{"compound": "MnCu2AgSe4", "space_group": "I-42m", "method": "SevenNet-0 (machine-learned potential)", "elastic constant C44 [GPa]": 17.42, "Poisson's ratio (Hill average)": 0.380}
{"compound": "ZnRh5W4", "space_group": "P4/mmm", "system": "(101) face, 8.2 Å film", "method": "r²SCAN+SOC", "remark": "doubtful: it includes the strain energy of another functional's geometry", "surface energy [J/m2]": 3.0}
{"compound": "AuMgBa2", "space_group": "R3m", "system": "(11-20) face, 19.0 Å film", "method": "HSE06", "calculated band gap [eV]": 0.0}
{"compound": "HgZn2O3", "space_group": "Fdd2", "system": "Ga substituting for Zn (site 1 of 3), 1 in 8", "method": "r²SCAN", "lattice constant a [Å]": 6.734, "lattice constant b [Å]": 20.32, "lattice constant c [Å]": 9.450, "mean distance from the doped site to its 4 nearest neighbours [Å]": 1.882, "change in volume per atom [%]": 0.227}
{"compound": "CdK2O2", "space_group": "Pbcn", "system": "(010) face, 9.2 Å film", "method": "HISS", "ionization potential [eV]": 4.4}
{"compound": "ordered In0.875Ga0.125P0.75As0.25", "space_group": "P3m1", "system": "indium-site tin (site 7 of 7), 1 in 21", "method": "r²SCAN", "lattice constant a [Å]": 4.178, "lattice constant c [Å]": 27.36, "mean distance from the doped site to its 4 nearest neighbours [Å]": 2.573, "change in volume per atom [%]": 0.492}
{"compound": "hexagonal Gd2O2S", "system": "(11-20) face, 5.7 Å film", "method": "HSE06", "largest spin moment on one atom [μB]": 6.934}
{"compound": "ordered Rb0.8K0.2H", "space_group": "R-3m", "system": "neutral rubidium monovacancy (site 2 of 2), 40-atom cell", "method": "HSE06", "calculated widest gap near the Fermi level [eV]": 3.832, "calculated gap between filled and empty levels [eV]": 0.000, "net spin moment of the cell [μB]": 1, "largest spin moment on one atom [μB]": 0.138}
{"compound": "NiCa2N2", "space_group": "I4/mmm", "system": "nickel-site indium, 1 in 6", "method": "GAM", "remark": "doubtful", "net spin moment of the cell [μB]": 1.071}
{"compound": "InAg2MgBa", "space_group": "I-4m2", "system": "(100) face, 4.5 Å film", "method": "HSE06", "remark": "doubtful: it includes the strain energy of another functional's geometry", "surface energy [J/m2]": 0.7}
{"compound": "Zn4Cu2Mg", "space_group": "R-3m", "method": "r²SCAN+D3(BJ)-ATM", "density of states within about 0.2 eV of the Fermi level [states/eV per atom]": 0.177}
{"compound": "ordered Hf0.5Ti1.5AlC", "space_group": "P3m1", "system": "titanium-site zirconium (site 3 of 3), 1 in 12", "method": "r²SCAN", "lattice constant a [Å]": 3.131, "lattice constant c [Å]": 13.94, "mean distance from the doped site to its 3 nearest neighbours [Å]": 2.246, "change in volume per atom [%]": 1.541}
{"compound": "BiAg3Au4", "space_group": "Pmma", "system": "neutral silver monovacancy (site 3 of 3), 32-atom cell, from the pure elements", "method": "r²SCAN", "remark": "doubtful: the cell, or its vacuum, may be too small for this result", "formation energy [eV]": 0.3}
{"compound": "Zn5Ag4Pd", "space_group": "P4/mmm", "system": "(101) face, 12.1 Å film", "method": "mBEEF", "work function [eV]": 4.2}
{"compound": "ordered CdSn0.5Si0.5As2", "space_group": "I-4", "method": "PBEsol+D3(BJ)", "calculated gap between filled and empty levels [eV]": 0.050}
{"compound": "ordered Sn0.25Ge0.75", "space_group": "R-3", "system": "(11-20) face, 5.2 Å film", "method": "HSE06", "work function [eV]": 4.6}
{"compound": "MgLi2Br4", "space_group": "Cmmm", "method": "HSE06", "lattice constant a [Å]": 7.825, "lattice constant b [Å]": 11.05, "lattice constant c [Å]": 3.863, "measured": "a = 7.779, b = 11.043, c = 3.865 Å (318 K, neutron powder diffraction, on the paper's own axes)"}
{"compound": "ZnCu2Au", "system": "(100)-cut slab, about 8 Å thick, with Ag for the outermost Au", "method": "vdW-DF-cx", "work function [eV]": 4.1}
{"compound": "Zn6S3SeTe2", "space_group": "Cm", "system": "neutral zinc monovacancy (site 6 of 6), 24-atom cell", "method": "r²SCAN", "calculated widest gap near the Fermi level [eV]": 1.591, "calculated gap between filled and empty levels [eV]": 0.000}
{"compound": "SrYAu2Zn2", "space_group": "P-3m1", "system": "(11-20) surface, 9.1 Å film", "method": "HSEsol", "remark": "doubtful: it includes the strain energy of another functional's geometry", "surface energy [J/m2]": 1.1}
{"compound": "Ta2PtTe6", "space_group": "C2/m", "method": "r²SCAN+rVV10", "bulk modulus [GPa]": 33}
{"compound": "YIrSi", "space_group": "Pnma", "system": "(010) surface, 8.4 Å film", "method": "r²SCAN", "mean distance to the nearest neighbour [Å]": 2.528, "distance between the film's outermost nuclei [Å]": 6.460, "shortest distance between two atoms [Å]": 2.327}
{"compound": "CdCu2Yb5", "space_group": "I4/mcm", "system": "neutral cadmium monovacancy, 32-atom cell", "method": "r²SCAN", "mean outward shift of the defect site's first shell of neighbours [Å]": 0.003, "largest shift of a host atom [Å]": 0.146}
{"compound": "InCuSTe", "space_group": "Cc", "system": "(010) face, 4.1 Å film", "method": "PBEsol", "surface energy [J/m2]": 0.3}
{"compound": "Pd3Se4", "space_group": "R-3m", "system": "neutral Se vacancy (site 2 of 2), 28-atom cell, Pd-rich", "method": "SevenNet-0 (machine-learned potential)", "remark": "doubtful: it includes the strain energy of another functional's geometry", "formation energy [eV]": 0.2}
{"compound": "AuKTe2", "space_group": "P4/mbm", "system": "(100) face, 16.1 Å film", "method": "PBEsol", "calculated smallest direct gap [eV]": 0.869}
{"compound": "AlPSe3", "space_group": "C2/m", "system": "phosphorus-site arsenic, 1 in 6", "method": "HSE06+D3(BJ)", "calculated widest gap near the Fermi level [eV]": 1.409, "calculated gap between filled and empty levels [eV]": 1.409}
{"compound": "Ni2PtFe6Mn", "space_group": "P4mm", "method": "PBEsol+DMFT", "largest lasting moment of a d shell in the paramagnet [μB]": 3.316, "largest instantaneous moment of a d shell [μB]": 3.545}
{"compound": "Ca7CuPt2O12", "space_group": "C2", "system": "In substituting for Pt, 1 in 4", "method": "r²SCAN+D3(BJ)-ATM", "net spin moment of the cell [μB]": 1, "largest spin moment on one atom [μB]": 0.618}
{"compound": "InCuRhZr", "space_group": "F-43m", "system": "(110) face, 4.5 Å film", "method": "r²SCAN", "mean distance to the nearest neighbour [Å]": 2.610, "distance between the film's outermost nuclei [Å]": 2.603, "shortest distance between two atoms [Å]": 2.506}
{"compound": "Pt4La3Ge2", "space_group": "C2/m", "system": "(010) face, 8.6 Å film", "method": "vdW-DF-cx", "density of states within about 0.2 eV of the Fermi level [states/eV per atom]": 0.752}
{"compound": "Rh3IrMo8Nb4", "space_group": "Cm", "method": "PBEsol", "volume [Å³/atom]": 16}